Simulation summary

Q: What does revPBE give for Co2HfSi2 [I4/mmm]?
A: The mean atomic volume is 13.6 Å³/atom.

Q: What does DFT-PBE give for C11b NbSi2 [I4/mmm]?
A: The mean atomic volume is 14.8 Å³/atom.
Measurements on NbSi2 (P6222) find a volume of 14.60 Å³/atom (diffraction).

Task: estimate the rev-vdW-DF2 result for zinc-blende GaSb [F-43m].
Answer: mean atomic volume 29.4 Å³/atom

Q: What does DFT-r2SCAN give for Si2GeSn [P3m1]?
A: The mean atomic volume is 24.1 Å³/atom.

Q: What does MACE-MPA-0+D3(BJ) (machine-learned potential) give for YScAl2N4 [R-3m]?
A: The mean atomic volume is 10.4 Å³/atom.

Q: What does DFT-PBEsol give for KMgAs [P63mc]?
A: The mean atomic volume is 32.4 Å³/atom.

Q: What does DFT-r2SCAN give for La7Sc [P-6m2]?
A: The mean atomic volume is 35.9 Å³/atom.

Task: estimate the DFT-PBE result for Ga3Al2PSb4 [Cm].
Answer: mean atomic volume 28.0 Å³/atom

Q: What does PET-MAD-S 1.6 (machine-learned potential) give for ordered AgBr0.25Cl0.75 [P-43m]?
A: The mean atomic volume is 27.8 Å³/atom.

Task: estimate the PET-OMat-S (machine-learned potential) result for half-Heusler LiZnP.
Answer: mean atomic volume 15.8 Å³/atom
Measurements on it find a volume of 16.08 Å³/atom (diffraction).

Q: What does MACE-MPA-0 (machine-learned potential) give for K2NO8I [I-4m2]?
A: The mean atomic volume is 19.6 Å³/atom.

Task: estimate the DFT-PBEsol result for InAlO3 [C2/m].
Answer: mean atomic volume 11.8 Å³/atom

Q: What does PET-MAD-S 1.6 (machine-learned potential) give for YLuN2 [P4/mmm]?
A: The mean atomic volume is 14.0 Å³/atom.

Task: estimate the DFT (LDA) result for In4AsSb2P [Pm].
Answer: mean atomic volume 29.5 Å³/atom

Q: What does PBE+D3(BJ) give for AlBNAs [P-6m2]?
A: The mean atomic volume is 15.2 Å³/atom.

Q: What does DFT-PBEsol give for ordered Hf0.5Zr0.5O2 [P21]?
A: The mean atomic volume is 11.5 Å³/atom.

Task: estimate the DFT-PBEsol result for GeSnSSe [R3m].
Answer: mean atomic volume 22.8 Å³/atom

Task: estimate the DFT-PBE result for wurtzite AlAs.
Answer: mean atomic volume 23.5 Å³/atom
In the lab, AlAs (F-43m) shows a volume of 22.67 Å³/atom (diffraction).

Q: What does DFT-PBE give for Mg2GeSiN4 [Pc]?
A: The mean atomic volume is 11.4 Å³/atom.

Q: What does PET-OMAD-S+D3(BJ) (machine-learned potential) give for ordered Hf0.5Zr0.5S2 [C2/m]?
A: The mean atomic volume is 20.4 Å³/atom.

Q: What does PET-OMat-S (machine-learned potential) give for PdNiGe [P4/nmm]?
A: The mean atomic volume is 13.8 Å³/atom.

Q: What does PET-MAD-S 1.6 (machine-learned potential) give for ordered GaAs0.5Sb0.5 [Cm]?
A: The mean atomic volume is 25.8 Å³/atom.

Task: estimate the DFT-PBEsol result for InGaSc2O6 [Cm].
Answer: mean atomic volume 11.9 Å³/atom

Task: estimate the DFT-r2SCAN result for HfZrGe2O8 [P422].
Answer: mean atomic volume 10.2 Å³/atom

Task: estimate the MACE-MPA-0+D3(BJ) (machine-learned potential) result for Ga4Te2SeS [Cm].
Answer: mean atomic volume 26.3 Å³/atom

Task: estimate the DFT-PBE result for hexagonal close-packed Rh.
Answer: mean atomic volume 14.2 Å³/atom
Measurements on Rh (Fm-3m) find a volume of 13.75 Å³/atom (diffraction).

Q: What does DFT-PBEsol give for RuCoSi2 [P21]?
A: The mean atomic volume is 11.9 Å³/atom.

Task: estimate the Stillinger-Weber (force field) result for HgZnSeTe [R3m].
Answer: mean atomic volume 27.7 Å³/atom

Task: estimate the MACE-MPA-0 (machine-learned potential) result for ordered Zn0.25Cd0.75S [P-43m].
Answer: mean atomic volume 24.6 Å³/atom

Q: What does PET-MAD-S 1.6 (machine-learned potential) give for TiMoSi2 [Pmn21] (remark: doubtful: it relaxed to a cell whose proportions differ from the given one's by over 8%)?
A: The mean atomic volume is 14.3 Å³/atom.

Q: What does MACE-MPA-0+D3(BJ) (machine-learned potential) give for MgCdO2 [P-4m2]?
A: The mean atomic volume is 14.1 Å³/atom.

Q: What does DFT-PBE give for SnGeC2Si8 [Cm]?
A: The mean atomic volume is 17.8 Å³/atom.